Computed values

L12 Pt<sub>3</sub>Zn [Pm-3m] by r²SCAN => G 72.1 GPa, Young's modulus (Y) 196 GPa
tetragonal AgInS<sub>2</sub> by r2SCAN+rVV10 => density 4.91 g/cc, decomposition energy (negative if stable) -10 meV per atom, cohesion energy 3.55 eV/atom; vs observed: density = 5 g/cm³ (chalcopyrite, X-ray)
Hg<sub>3</sub>TeI<sub>2</sub> [P1] by HSE06 => computed smallest direct band-gap energy E<sub>g</sub>,dir 1.62 eV
Rb<sub>2</sub>AgFeCl<sub>6</sub> [I4/m] by r2SCAN+rVV10 => volume 25.4 Å³/atom
Si<sub>3</sub>N<sub>4</sub> [R3c] by PBE => volume 10.5 Å³/atom; vs observed: Si3N4 (P63/m): volume = 10.39 Å³/atom (150 K, diffraction)
La<sub>3</sub>Au<sub>3</sub>As<sub>4</sub> [I-43d] by r2SCAN+rVV10 => volume 23.4 Å³/atom
KNaPd [Pnma], start: r²SCAN by G0W0@r2SCAN => minimum direct band gap E<sub>g</sub> (G0W0 on r2SCAN) 0.89 eV, energy of the minimum direct gap above E<sub>g</sub> in r²SCAN-based G₀W₀ 0.19 eV
Pt3Ga [I4/mcm] by r²SCAN => computed bandgap 0.00 eV
Sc<sub>2</sub>MoB<sub>6</sub> [R-3m] by PBE => magnetic moment 0.00 μB/atom
Na<sub>2</sub>CdSiO<sub>4</sub> [I-42m] by r²SCAN => volume 13.5 Å³/atom
LuMn<sub>6</sub>GaGe<sub>5</sub> [P-6m2], double counting: fixed, kelvin: 600 by PBEsol+DMFT at 600 K with a fixed double counting, paramagnetic => charge gap of the paramagnetic DMFT solution 0.0 eV, maximum single-axis long-lived local moment of the paramagnetic phase from DMFT 2.0 Bohr magnetons, maximum DMFT instantaneous local moment √⟨m_z²⟩ 2.67 Bohr magnetons
(H3O)2Sr(SO4)2 [R-3c] by r2SCAN+rVV10 => volume 9.6 Å³/atom
BaSrRu<sub>2</sub>O<sub>6</sub> [I4/mmm] by r²SCAN => formation energy per atom -2.02 eV/atom
Ni8H [Fm-3m], transition: Curie by PBE force theorem => Weiss constant θ from force-theorem J<sub>ij</sub> 336 K, energy width of the spin-wave dispersion within the force-theorem approach 438 meV, coefficient D of the long-wavelength magnon dispersion ħω ≈ Dq² from the force theorem 666 meV Å²
LaWN<sub>3</sub> [R-3c], spin-unpolarized by PBE => volume 12.8 Å³/atom
Li<sub>3</sub>TaS<sub>4</sub> [P4<sub>2</sub>/nmc] by r²SCAN => volume 21.8 Å³/atom